First-principles data

| Formula | Space group | Case | Theory | Remark | Result | observed |
|---|---|---|---|---|---|---|
| α-CoV2O6 | - | - | r2SCAN+DMFT at 600 K, paramagnetic | - | maximum instantaneous local moment along a single axis (DMFT) 2.86 μ_B; largest PM-state long-lived site magnetic moment along one axis calculated with DMFT 2.82 μ_B; paramagnetic DFT+DMFT gap 2.46 eV | - |
| perovskite NaUO3 | - | - | r2SCAN | - | bulk modulus B0 92 GPa | - |
| cubic MnPtSb | #216 | - | r2SCAN | - | formation energy -0.61 eV per atom | - |
| AgAsTeO6 | P-31c | - | r2SCAN | - | bulk modulus B0 92 GPa | - |
| ScNi3 | Pm-3m | (111) surface | r2SCAN | - | work function Φ 4.13 eV | - |
| orthorhombic LuMnSi | #62 | - | r2SCAN | - | bulk modulus B0 92 GPa | - |
| hexagonal CoTe | #194 | - | the RPA on formation and cohesion (on r2SCAN's orbitals) | - | E_coh (RPA) 3.19 eV per atom | - |
| hexagonal V5Ge3B | #193 | - | PBEsol+DMFT at 600 K with a fixed double counting | - | proportion of states on the magnetic ions at the poorer edge of the DMFT band gap, defined as 0 if the gap is absent or set by a broad band 0.00 % | - |
| rhombohedral TbFeCl | #166 | (0001)-oriented surface | r2SCAN | - | E_surf 0.02 J/m² | - |
| 19H-SiC | #156 | - | r2SCAN | - | computed band-gap energy 2.34 eV | SiC (6H): band gap = 3.02 eV (below 5 K) |
| rhombohedral Zn5Se4S | #160 | - | HSE06 | - | elastic modulus (E) 78.2 GPa; shear modulus μ 30 GPa; B 64 GPa | - |
| orthorhombic Ga3AlN4 | #31 | - | r2SCAN | - | mean atomic volume 11.1 Å3/atom | - |
| orthorhombic Ce3OsSi | #69 | - | r2SCAN | - | formation energy -0.42 eV per atom | - |
| orthorhombic LiB6C | #38 | - | the RPA on formation and cohesion (on r2SCAN's orbitals) | - | E_coh (RPA) 5.54 eV per atom; ΔEf^RPA -0.28 eV per atom | - |
| orthorhombic YMoB4 | #55 | - | r2SCAN | - | formation energy -0.67 eV per atom | - |
| monoclinic Ag2CdSiS4 | #7 | - | G0W0 from r2SCAN | - | minimum direct gap from r²SCAN-based G₀W₀ 2.78 eV; lowest direct bandgap relative to the fundamental bandgap (one-shot GW from r2SCAN) 0.09 eV | Ag2CdSiS4 (Pmn21): band gap = 2.56 eV (powder, diffuse reflectance) |
| monoclinic Co2Ni5 | #12 | - | r2SCAN | - | bulk modulus B0 220 GPa | - |
| LiPrGe2 | Pnma | - | r2SCAN | 4f moments left out | magnetic moment per atom 0.00 μB/atom | - |
| hexagonal Ca4Mg3H14 | #189 | - | r2SCAN | - | formation energy -0.50 eV per atom | - |
| orthorhombic ReCoBe | #74 | (013)-oriented surface | r2SCAN | - | E_surf 3.17 J/m² | - |
| tetragonal MgHgSn2P4 | #82 | - | r2SCAN | - | mean atomic volume 25.2 Å3/atom | - |
| monoclinic Cs3BAs2 | #15 | - | r2SCAN+rVV10 | - | bulk modulus B0 16 GPa | - |
| Pb3GeTe4 | Pm-3m | - | r2SCAN+rVV10 | - | mean atomic volume 32.5 Å3/atom | - |
| ilmenite-type CuVO3 | #148 | - | r2SCAN+rVV10 | - | density 5.53 g/cm^3; E_hull (compound itself excluded from the hull) -21 meV atom⁻¹; atomisation energy per atom 5.49 eV per atom | - |